DFT results

MACE-MPA-0 (machine-learned potential) run on Sc2Pd3Ag [P4mm, No. 99], -2% biaxial strain parallel to (001) finished: ΔE vs. the undeformed cell = 5.965 meV/atom, half-trace of the in-plane stress tensor (compression negative) = -2.721 GPa
PET-MAD-S 1.6 (machine-learned potential) run on Cd6BeS3Te4 [R3m, No. 160] (remark: without LO-TO splitting) finished: ω_max(Γ) = 458 cm^-1
DFT-HSE06 run on Pb4Sn3S6Se [Cm, No. 8], under uniaxial strain of -1% in the [010] direction (remark: doubtful: the cells may differ in a second way, such as a distortion that only some of them made, so their differences needn't come from the stated change) finished: lattice parameter along the a axis = 14.23 Å, c lattice constant = 12.60 Å, minimum first-shell coordination distance d_min of Pb = 2.817 Å, longest center-to-vertex distance in the Pb coordination polyhedron = 3.210 Å, mean lateral strain ε_lat = 0.467 %
r2SCAN+D3(BJ) run on HfZr5Se6 [P-62m, No. 189] finished: volume per atom = 22.3 Å³ per atom
DFT-PBEsol run on Cd2MgS2Se [Imm2, No. 44] finished: harmonic mean of the directional hole effective masses = 0.385 m_e
MACE-MPA-0 (machine-learned potential) run on ordered In2.5Ga0.5Te4 [I-4, No. 82] finished: minimum optical phonon frequency ω_min at the Γ point (imaginary modes negative) = 25.24 cm^-1
PBEsol+U run on MgZnV2O6 [Amm2, No. 38], parallel (FM) spin order finished: largest on-site spin moment = 0.744 Bohr magnetons
DFT (LDA) run on IrPd3Ge2Si2 [P4mm, No. 99] (remark: doubtful: it includes the strain energy of another functional's geometry) finished: formation energy per atom = -0.51 eV/atom
DFT-r2SCAN run on Ba3Cu6SiGe2 [C2/c] finished: formation energy per atom = -0.29 eV/atom
BLYP run on Nb3Mn5Co3Zn [P3m1] finished: magnetic moment per atom = 0.11 Bohr magnetons per atom
r2SCAN+D3(BJ) run on C14H18Ag2Cl4N2 [C2/m, No. 12] (remark: doubtful) finished: harmonic mean of the directional hole effective masses = 2.893 m_e
DFT-r2SCAN run on Mg4Pt3In [P4/mmm] finished: average DOS within approximately ±0.2 eV of the Fermi level = 0.296 states/eV per atom
DFT-PBEsol run on La2Pd6In [P-3m1, No. 164] finished: lattice parameter along the a axis = 5.726 Å, c lattice constant = 6.177 Å, ρ = 9.765 g/cm3, mean distance to the closest neighbouring atom = 2.709 Å
N12 run on InGa3P2Sb2 [Cmm2, No. 35], under uniaxial strain of +3% in the [100] direction finished: ΔE vs. the undeformed cell = 5.666 meV/atom, uniaxial stress (+ tensile, − compressive) = 2.526 GPa
DFT-r2SCAN run on TaWFe4 [P-3m1, No. 164] finished: average DOS within approximately ±0.4 eV of the Fermi level = 0.817 states/eV per atom, spin polarization near the Fermi level = 8.05 %, largest on-site spin moment = 2.660 Bohr magnetons
DFT-r2SCAN run on Ti2GaC [R3m, No. 160], under uniaxial strain of -2% in the [1-100] direction finished: volume per atom = 13.5 Å³ per atom
DFT-r2SCAN run on TlVF8 [Amm2, No. 38], constrained to the TlNbF8 lattice finished: strong-absorption onset (α = 10 μm⁻¹) = 3.513 eV, reflectance R at λ = 589 nm = 10.44 %, real refractive index (589 nm) = 1.955, optical constant k at λ = 589 nm = 0.000, real refractive index (193 nm) = 1.513, optical constant k at λ = 193 nm = 0.820
DFT-PBEsol run on Rb2VBr5 [I4mm] finished: volume per atom = 34.9 Å³ per atom
r2SCAN+rVV10 run on MoRh2 [I4/mmm, No. 139] finished: average DOS within approximately ±0.2 eV of the Fermi level = 0.746 states/eV per atom, mean magnitude of the group velocity on the Fermi surface = 5.626 10⁵ m/s
DFT-HSE06 run on PdO2F [C222_1, No. 20], constrained to the NiO2F lattice finished: calculated energy gap = 0.00 eV
r2SCAN+D3(BJ)-ATM run on Nb2WVS8 [Pmm2, No. 25] (remark: doubtful) finished: spin polarization near the Fermi level = -28.07 %
DFT-PBEsol run on ordered Sc0.5Al0.5N [C2/m, No. 12] finished: static dielectric constant = 41.1
DFT-PBEsol run on C6H28N6S6Si2 [P-1, No. 2] finished: ρ = 1.470 g/cm3, mean distance to the closest neighbouring atom = 1.251 Å, lattice parameter along the a axis = 8.596 Å, lattice parameter b = 10.42 Å, c lattice constant = 11.94 Å, average distance from the Si site to its 4 nearest neighbors = 2.143 Å
DFT-HSE06 run on TiGe3 [Cmcm, No. 63] finished: formation energy per atom = -0.20 eV/atom
rVV10 run on C6H3F3 [C2/c], at 1 GPa finished: average electron effective mass = 2.84 m_e
DFT-r2SCAN run on ScAuIn [P-62m, No. 189] finished: lattice parameter along the a axis = 7.640 Å, c lattice constant = 3.632 Å, ρ = 9.678 g/cm3, mean distance to the closest neighbouring atom = 2.845 Å
DFT-HSE06 run on CaHfPb2O6 [F-43m] finished: strong-absorption onset (α = 10 μm⁻¹) = 4.973 eV, reflectance R at λ = 589 nm = 13.34 %, real refractive index (589 nm) = 2.151, optical constant k at λ = 589 nm = 0.000, real refractive index (193 nm) = 2.186, optical constant k at λ = 193 nm = 1.215
rVV10 run on C16H11N3 [P-1, No. 2], at 3 GPa finished: volume per atom = 8.3 Å³ per atom; vs lab value: C16H11N3 (P-1) at ambient pressure: volume 9.89 Å³/atom (293 K, diffraction)
MACE-MPA-0 (machine-learned potential) run on SrNi2SiGe [I4mm, No. 107] finished: volume per atom = 17.5 Å³ per atom
DFT-PBEsol run on C40 CrSi2 [P6_222, No. 180], under uniaxial strain of +2% in the [11-20] direction finished: volume per atom = 11.7 Å³ per atom; vs lab value: unstrained CrSi2 (P6422): volume 12.02 Å³/atom (diffraction)
Hartree-Fock run on Cu2CdGeSe2Te2 [C2], -2.4% biaxial strain in the (010) plane finished: calculated energy gap = 6.86 eV
PET-OMat-S (machine-learned potential) run on Mo2CrMn3 [R-3m, No. 166] finished: volume per atom = 12.5 Å³ per atom